Simulation summary

Calculations on Mg1 O3 Zn2 in P3m1 with PBE yield a calculated bandgap energy of 1.32 eV. In the lab, Mg1 O3 Zn2 (alloy, P63mc) shows a band gap of 3.99 eV (film, optical transmission).

With HSE06@PBE, we obtain for the B1 AlN (001) surface (10.1 Å thin film) a calculated bandgap energy of 4.45 eV. As measured, bulk AlN (phase not stated) has a band gap of 6.2 eV (extrapolated to 0 K, Varshni fit).